{"formula": "tetragonal Ti2PdPt2", "sg": "#127", "xc": "r²SCAN", "single-crystal elastic constant C11 [GPa]": 224, "single-crystal elastic constant C12 [GPa]": 210, "single-crystal elastic constant C13 [GPa]": 161, "single-crystal elastic constant C33 [GPa]": 232, "single-crystal elastic constant C44 [GPa]": 75.4, "single-crystal elastic constant C66 [GPa]": 81.8}
{"formula": "tetragonal Cu3Ag", "sg": "#129", "xc": "r²SCAN", "N(E_F) [per eV per atom]": 0.28}
{"formula": "orthorhombic NbNi2Rh", "sg": "#59", "xc": "r²SCAN", "imaginary dielectric function ε_2 (interband only) at 3 eV": 31, "imaginary dielectric function ε_2 (interband only) at 5 eV": 8.7}
{"formula": "tetragonal BaAu2Sn2", "sg": "#139", "xc": "r²SCAN", "volume [A^3/atom]": 26.5, "lab value": "BaAu2Sn2 (P4/nmm): volume 25.76 Å³/atom (273 K, diffraction)"}
{"formula": "tetragonal BaIr2AsP", "sg": "#107", "xc": "r²SCAN", "resistivity × MFP, worst axis [×10⁻¹⁶ Ω m²]": 15.6}
{"formula": "tetragonal Rb2NiCl5", "sg": "#107", "xc": "r2SCAN+U+rVV10", "d_NN(Ni–Cl) [Å]": 2.23, "d_NN(Rb–Cl) [Å]": 3.38}
{"formula": "orthorhombic Mg8Ir2Sn", "sg": "#71", "xc": "r²SCAN", "position of the reflectivity dip [nm]": 560, "R at the reflectance dip [%]": 54}
{"formula": "monoclinic Zr6NbRh2", "sg": "#12", "xc": "r²SCAN", "remark": "metallic, and in good metals electrons carry most of the heat", "Pugh's ratio B/G": 3.07, "speed of sound (longitudinal) [km/s]": 4.67, "transverse acoustic velocity [km/s]": 2.22, "mean sound velocity v_m [km/s]": 2.50, "T_Debye [K]": 274, "amorphous limit of the lattice thermal conductivity [W/(m·K)]": 0.69}
{"formula": "tetragonal Mg4Ga2Bi", "sg": "#119", "xc": "r²SCAN", "Bi 6p orbital occupancy per atom": 4.4, "centroid of the occupied Bi 6p PDOS (E_F = 0) [eV]": -2.96}
{"formula": "tetragonal TaZn8", "sg": "#139", "xc": "r²SCAN", "remark": "metallic, and in good metals electrons carry most of the heat", "Pugh's ratio B/G": 2.35, "speed of sound (longitudinal) [km/s]": 4.45, "transverse acoustic velocity [km/s]": 2.32, "mean sound velocity v_m [km/s]": 2.59, "T_Debye [K]": 317, "amorphous limit of the lattice thermal conductivity [W/(m·K)]": 0.85}
{"formula": "monoclinic Zr2NbS6", "sg": "#12", "xc": "HSE06", "calculated band gap [eV]": 0.08}
{"formula": "cubic CoNiZnSn", "sg": "#216", "xc": "r²SCAN", "N(E_F) [per eV per atom]": 0.26}
{"formula": "tetragonal RbGeF5", "sg": "#123", "xc": "r2SCAN+SOC", "spin splitting ΔE_VB [meV]": 0.00, "spin-splitting parameter α of the valence band [eV Å]": 0.00, "spin splitting Δ_CB [meV]": 0.00, "k-linear conduction-band spin-splitting coefficient [eV Å]": 0.00}
{"formula": "Ti7V6", "sg": "R-3m", "xc": "r²SCAN", "plasma energy [eV]": 2.41, "square root of the mean-square Fermi velocity [×10⁵ m/s]": 1.55, "interconnect figure of merit ρλ [×10⁻¹⁶ Ω m²]": 15.0, "minimum unscreened plasma frequency [eV]": 1.42, "ω_p,max [eV]": 2.77, "resistivity scaling figure of merit ρλ for the best axis [×10⁻¹⁶ Ω m²]": 11.8}
{"formula": "trigonal RbAgPdCl6", "sg": "#149", "xc": "r2SCAN+rVV10", "average Bader charge of Rb [e]": 0.89, "average Bader charge of Ag [e]": 0.66, "average Bader charge of Pd [e]": 1.06, "average Bader charge of Cl [e]": -0.43}
{"formula": "monoclinic LaTmS3", "sg": "#11", "xc": "r²SCAN", "La 5d orbital occupancy per atom": 1.7, "La 4f orbital occupancy per atom": 0.2, "occupied La 4f band centre relative to the VBM [eV]": -1.73, "Tm 5d orbital occupancy per atom": 1.8, "S 3p orbital occupancy per atom": 4.7, "occupied S 3p band centre relative to the VBM [eV]": -2.18}
{"formula": "orthorhombic Sr3Au4Ga4", "sg": "#71", "xc": "r²SCAN", "imaginary dielectric function ε_2 (interband only) at 3 eV": 4.5, "imaginary dielectric function ε_2 (interband only) at 5 eV": 5.6}
{"formula": "monoclinic BP3N6", "sg": "#14", "xc": "r²SCAN", "enthalpy of formation [eV atom⁻¹]": -0.60}
{"formula": "Cs3NdAc2Se6", "sg": "C2/m", "xc": "HSE06", "remark": "4f levels left out", "calculated band gap [eV]": 2.99}
{"formula": "orthorhombic K3Ga2(PO4)3", "sg": "#33", "xc": "r²SCAN", "electron density-of-states effective mass [m_e]": 0.57, "effective conduction band density of states (300 K) [cm^-3]": 1.1e+19, "energy difference between the first and second conduction bands [eV]": 0.30, "m_h* (DOS) [m_e]": 21, "hole effective density of states (Nv) at room temperature [cm^-3]": 2.5e+21, "energy separation ΔE to the next valence band [eV]": 0.00}
{"formula": "La6RhO12", "sg": "R-3", "xc": "r²SCAN", "electron density-of-states effective mass [m_e]": 7.1, "effective conduction band density of states (300 K) [cm^-3]": 4.8e+20, "energy separation to the next conduction band of the same spin [eV]": 0.00, "absolute energy difference between the majority- and minority-spin conduction band edges [eV]": 2.25, "effective mass (holes) [m_e]": 5.3, "m_h* (DOS) [m_e]": 8.1}
{"formula": "tetragonal CrMn2ZnN", "sg": "#123", "xc": "r²SCAN", "reflectance at a wavelength of 450 nm [%]": 45, "reflectance at a wavelength of 550 nm [%]": 50, "reflectance at a wavelength of 633 nm [%]": 51, "reflectance at a wavelength of 650 nm [%]": 52}
{"formula": "cubic scandium antimonide", "sg": "#221", "xc": "r²SCAN", "remark": "elastically unstable", "single-crystal elastic constant C11 [GPa]": 62.3, "single-crystal elastic constant C12 [GPa]": 78.6, "single-crystal elastic constant C44 [GPa]": -58.4}
{"formula": "orthorhombic RbAlBr4", "sg": "#62", "xc": "HSE06", "calculated smallest direct gap [eV]": 5.51, "calculated energy gap including spin-orbit interaction [eV]": 5.44}
{"formula": "orthorhombic BaCuF5", "sg": "#71", "xc": "r²SCAN", "G-modulus [GPa]": 21.9, "Young's modulus [GPa]": 57.8, "Poisson ratio": 0.32, "density ρ [g/cm3]": 5.12, "inverse volume compressibility [GPa]": 51.8, "A^U": 2.0}
{"formula": "NpBe13", "sg": "Fm-3c", "xc": "r²SCAN", "enthalpy of formation [eV atom⁻¹]": -0.15}
{"formula": "tetragonal Y4ScSe5", "sg": "#87", "xc": "r²SCAN", "d_NN(Sc–Se) [Å]": 2.77, "d_NN(Y–Se) [Å]": 2.86}
{"formula": "GdBe3As3", "sg": "R-3", "xc": "HSE06", "calculated band gap [eV]": 0.62}
{"formula": "hexagonal LaIrIn", "sg": "#189", "xc": "r²SCAN", "single-crystal elastic constant C11 [GPa]": 136, "single-crystal elastic constant C12 [GPa]": 78.3, "single-crystal elastic constant C13 [GPa]": 87.6, "single-crystal elastic constant C33 [GPa]": 141, "single-crystal elastic constant C44 [GPa]": 41.9}
{"formula": "tetragonal SrAg2V4O12", "sg": "#125", "xc": "r²SCAN", "m_h* (ab plane) [m_e]": 9.2, "effective mass of holes in the c direction [m_e]": 8.7}
{"formula": "tetragonal Y2NiRh3Ga4", "sg": "#115", "xc": "r²SCAN", "average Bader charge of Y [e]": 1.80, "average Bader charge of Ni [e]": -0.42, "average Bader charge of Rh [e]": -1.23, "average Bader charge of Ga [e]": 0.13}
{"formula": "triclinic TlAg2PtBr8", "sg": "#2", "xc": "r2SCAN+rVV10", "Tl 6s orbital occupancy per atom": 1.7, "centroid of the occupied Tl 6s PDOS (E_F = 0) [eV]": -4.67, "Tl 6p orbital occupancy per atom": 1.1, "Ag 4d orbital occupancy per atom": 9.8, "centroid of the occupied Ag 4d PDOS (E_F = 0) [eV]": -2.94, "Pt 5d orbital occupancy per atom": 8.3}